Simulation summary

Calculations on a neutral Ru-on-Cu antisite (site 8 of 8) in RuNiCu8Al2 (P3m1) (36-atom cell) with r2SCAN yield an average DOS within approximately ±0.4 eV of the Fermi level of 0.531 states/eV per atom.

Calculations on L12 Fe3Ge with r2SCAN yield an average DOS within approximately ±0.4 eV of the Fermi level of 0.495 states/eV per atom and a maximum atom-resolved spin moment of 2.749 μB. In the lab, it shows an ordered moment of 2.2 μB (for Fe, magnetization and Mossbauer spectroscopy).

Calculations on Ta substituting for Sc in ScHfIr2 (P4/mmm) (1 in 8) with r²SCAN+SOC (remark: doubtful) yield an average DOS within approximately ±0.4 eV of the Fermi level of 0.595 states/eV per atom.

With PBEsol+SOC, we obtain for F substituting for O (site 3 of 3) in Ba2YFe3O8 (P4/mmm) (12.5% F) (remark: not the ground state) an average DOS within approximately ±0.4 eV of the Fermi level of 0.440 states/eV per atom, a net spin magnetisation per cell of 12.45 μB, a maximum atom-resolved spin moment of 3.649 μB and a largest orbital moment magnitude on any atom of 0.083 μB.

Calculations on Sr substituting for La (next to 3 As, 2 Bi and 1 Sb) in La4As2SbBi (P2/m) (1 in 16) with PBEsol yield an average DOS within approximately ±0.4 eV of the Fermi level of 0.357 states/eV per atom.

With HSE06, we obtain for monoclinic Hf4Zn5GaAl6 (No. 8) (well-separated dopants) (remark: doubtful: the average over energy may be far from the value at the Fermi level itself, and can even change the other way) an average DOS within approximately ±0.4 eV of the Fermi level of 0.229 states/eV per atom.

With r²SCAN+SOC, we obtain for rhombohedral Hf3NbMo2N6 (No. 146) an average DOS within approximately ±0.4 eV of the Fermi level of 0.271 states/eV per atom.

Calculations on a neutral Pd interstitial in BaPdBiSb (P21/m) (32-atom cell) with PBEsol yield an average DOS within approximately ±0.4 eV of the Fermi level of 0.401 states/eV per atom.

With r2SCAN, we obtain for a neutral vacancy on the oxygen sublattice in rhombohedral KLi6IrO6 (No. 166) (supercell size: 28 atoms) (remark: doubtful) an average DOS within approximately ±0.4 eV of the Fermi level of 0.189 states/eV per atom.

Calculations on Mn2Ni3Ge (R-3m) with r2SCAN yield an average DOS within approximately ±0.4 eV of the Fermi level of 0.517 states/eV per atom, a spin polarization P close to the Fermi level of -17.98 % and a maximum atom-resolved spin moment of 4.027 μB.

With r2SCAN, we obtain for a neutral vacancy on the copper sublattice in tetragonal Ti2MnPt2CuAl2 (No. 115) (supercell size: 32 atoms) an average DOS within approximately ±0.4 eV of the Fermi level of 0.330 states/eV per atom.

With r2SCAN, we obtain for tetragonal Fe7Al (No. 139) an average DOS within approximately ±0.4 eV of the Fermi level of 0.558 states/eV per atom, a spin polarization P close to the Fermi level of -43.09 % and a maximum atom-resolved spin moment of 2.683 μB.

With r2SCAN, we obtain for a neutral vacancy on the calcium sublattice (site 1 of 3) in orthorhombic Ca5Ga3 (No. 69) (supercell size: 32 atoms) (remark: doubtful: the average over energy may be far from the value at the Fermi level itself, and can even change the other way) an average DOS within approximately ±0.4 eV of the Fermi level of 0.738 states/eV per atom.

Calculations on a copper-on-niobium substitution in cubic NbO (niobium monoxide) (No. 221) (1 out of 12) with HSE06 yield an average DOS within approximately ±0.4 eV of the Fermi level of 0.260 states/eV per atom.

With LDA, we obtain for HfAl2Ga (F222) an average DOS within approximately ±0.4 eV of the Fermi level of 0.326 states/eV per atom.

Calculations on an aluminum-on-nickel substitution in tetragonal MgY2Ni (No. 123) (x_Al = 12.5%) with r²SCAN+rVV10 yield an average DOS within approximately ±0.4 eV of the Fermi level of 0.687 states/eV per atom.

Calculations on hexagonal TaNb2CN2 (No. 187) with r²SCAN+SOC yield an average DOS within approximately ±0.4 eV of the Fermi level of 0.324 states/eV per atom.

With r2SCAN, we obtain for a silicon-on-germanium substitution (8-fold site) in tetragonal Ca5Ge3 (No. 140) (1 out of 12) an average DOS within approximately ±0.4 eV of the Fermi level of 0.474 states/eV per atom.

With LDA, we obtain for a neutral La vacancy in Mg4LaCu (P-62m) (54-atom cell) an average DOS within approximately ±0.4 eV of the Fermi level of 0.613 states/eV per atom.

Calculations on a neutral vacancy on the scandium sublattice (next to 12 Cu, 1 Pd and 3 Sc) in trigonal Sc3PdCu8 (No. 156) (supercell size: 36 atoms) with optPBE-vdW yield an average DOS within approximately ±0.4 eV of the Fermi level of 0.628 states/eV per atom.

Calculations on Sn2GeSi11 (P1) with r2SCAN yield an average DOS within approximately ±0.4 eV of the Fermi level of 0.116 states/eV per atom.

With HSE06, we obtain for orthorhombic Ni4AlGe (No. 26) an average DOS within approximately ±0.4 eV of the Fermi level of 0.292 states/eV per atom.

Calculations on Hf2GaC (P63/mmc) with HISS yield an average DOS within approximately ±0.4 eV of the Fermi level of 0.228 states/eV per atom.

Calculations on Sc3Pt2Au (P4/mmm) with HSE06 yield an average DOS within approximately ±0.4 eV of the Fermi level of 0.443 states/eV per atom.

Calculations on TiW2NbSe8 (P-6m2) with optB88-vdW yield an average DOS within approximately ±0.4 eV of the Fermi level of 0.366 states/eV per atom.

Calculations on a neutral Sc-on-La antisite in LaScZn4 (F-43m) (24-atom cell) with rev-vdW-DF2 yield an average DOS within approximately ±0.4 eV of the Fermi level of 0.800 states/eV per atom.

Calculations on neutral helium at an interstitial site in tetragonal MgLa2Pd2 (No. 127) (supercell size: 30 atoms) with r²SCAN+SOC yield an average DOS within approximately ±0.4 eV of the Fermi level of 0.638 states/eV per atom.

With r2SCAN, we obtain for a neutral C vacancy in ScFeCo2C (P4/mmm) (30-atom cell) (remark: doubtful) an average DOS within approximately ±0.4 eV of the Fermi level of 0.565 states/eV per atom, a spin polarization P close to the Fermi level of -20.78 %, a net spin magnetisation per cell of 17.33 μB and a maximum atom-resolved spin moment of 2.737 μB.

Calculations on P substituting for Si (site 1 of 2) in Sn3Ge2Si (Pmm2) (1 in 4) with HSE06 yield an average DOS within approximately ±0.4 eV of the Fermi level of 0.087 states/eV per atom.

With r²SCAN+SOC, we obtain for Nb5B2As (Fmmm) an average DOS within approximately ±0.4 eV of the Fermi level of 0.275 states/eV per atom.

Calculations on monoclinic CaNb11Au4 (No. 5) (dopant pair: middle) with HSE06 yield an average DOS within approximately ±0.4 eV of the Fermi level of 0.790 states/eV per atom.

With optB88-vdW, we obtain for a gold-on-rhodium substitution in hexagonal TiRh3 (No. 194) (1 out of 18) an average DOS within approximately ±0.4 eV of the Fermi level of 0.863 states/eV per atom.